Crystal; Space group; Case; measured; Theory; Remark; Result
monoclinic Cd1 Mg1 S1 Se1(0 1 0) surface; Pm; film thickness 6.2 Å; -; SevenNet-l3i5 (machine-learned potential); -; surface energy σ 0.44 J/m2
Ni2AuIn; P6mm; -; -; PET-OMat-S (machine-learned potential); -; formation enthalpy -0.03 eV/atom
tetragonal Pt1 Ta5 W4(1 1 0) surface; P4/mmm; film thickness 9.1 Å; -; SG4; -; density of states within about 0.2 eV of the Fermi energy 0.735 states/eV per atom
trigonal Co2 Ni1 Ru3; P3m1; -; -; HSE; -; "density of states within about 0.2 eV of the Fermi energy 0.436 states/eV per atom; DOS spin polarization near E_F -3.11 %; largest local magnetic moment (spin contribution) 2.199 μ_B"
rhombohedral Mo1 Nb3 Ta1 W3; R3m; -; -; MS-B86bl; -; density of states within about 0.4 eV of the Fermi energy 0.719 states/eV per atom
TaFe4Zn; F-43m; Mo substituting for Ta, 1 in 4; -; r²SCAN; doubtful; "a-axis length 6.727 Å; average distance from the dopant site to its 16 nearest neighbors 2.815 Å; lattice volume change on a per-atom basis -0.319 %"
monoclinic Ca1 O6 Sr2 W1; P21/c; -; band gap = 3.51 eV (double perovskite, powder, optical gap quoted from earlier work); PBEsol0; -; "calculated largest gap near E_F 5.440 eV; calculated electronic gap between occupied and empty levels 5.440 eV"
tetragonal Pt5 Sb1 Sc1; P4/mmm; -; -; r²SCAN; -; "a-axis length 4.025 Å; c-axis length 7.472 Å; calculated density 15.67 g/cc; ⟨d_NN⟩ 2.721 Å; mean separation ⟨d⟩ between antimony and its 8 closest neighbors 2.686 Å"
trigonal Al5 In1 N3 P3; P3m1; C replacing N (C(N)) (site 1 of 3), substitution level 1/12; -; GGA-PBEsol; -; "a-axis length 3.515 Å; c-axis length 17.42 Å; average distance from the dopant site to its 4 nearest neighbors 2.038 Å; lattice volume change on a per-atom basis 0.046 %"
tetragonal C4 Nb1 Ta2 Ti1(1 1 0) surface; P4mm; film thickness 4.4 Å; -; PBEsol+DMFT; -; "largest lasting magnetic moment of any d shell in the paramagnetic regime 0.088 μ_B; largest unscreened (instantaneous) d-shell local moment 1.662 μ_B; quasi-particle mass in units of the bare band mass 1.055"
tetragonal Cd1 Pd6 Pt2 Zn3; I4mm; -; -; GGA-PBEsol; -; bulk elastic modulus 185 GPa
cubic Cu2 In1; Fd-3m; neutral Cu vacancy (V(Cu)), 24-site supercell, μ_In at the In-rich limit; -; r²SCAN; doubtful; defect formation energy 1.08 eV
hexagonal Al2 As1 In1 P2; P63mc; Si replacing As (Si(As)), substitution level 1/8; -; r²SCAN; -; "a-axis length 3.988 Å; c-axis length 19.96 Å; average distance from the dopant site to its 4 nearest neighbors 2.502 Å; lattice volume change on a per-atom basis -0.222 %"
Al5 Co2 Ni2 Pt1; -; slab cut parallel to the (101) plane, thickness t ≈ 8 Å (ordered-cell indices), Si substitution at the outermost Al sites; -; r²SCAN; doubtful; E_vac − E_F 4.48 eV
alpha-K2Bi8Se13; -; Sb replacing Bi (Sb(Bi)) (site 2 of 4), substitution level 1/16; undoped K2Bi8Se13 (β, P21/m): optical gap = 0.54 eV (approximate value, optical); GGA-PBEsol; -; "calculated largest gap near E_F 0.630 eV; calculated electronic gap between occupied and empty levels 0.630 eV"
ScNi6P4; P-6m2; neutral P vacancy (9-fold site), 33-atom cell, from the pure elements; -; MACE-MPA-0 (machine-learned potential); -; defect formation energy 1.79 eV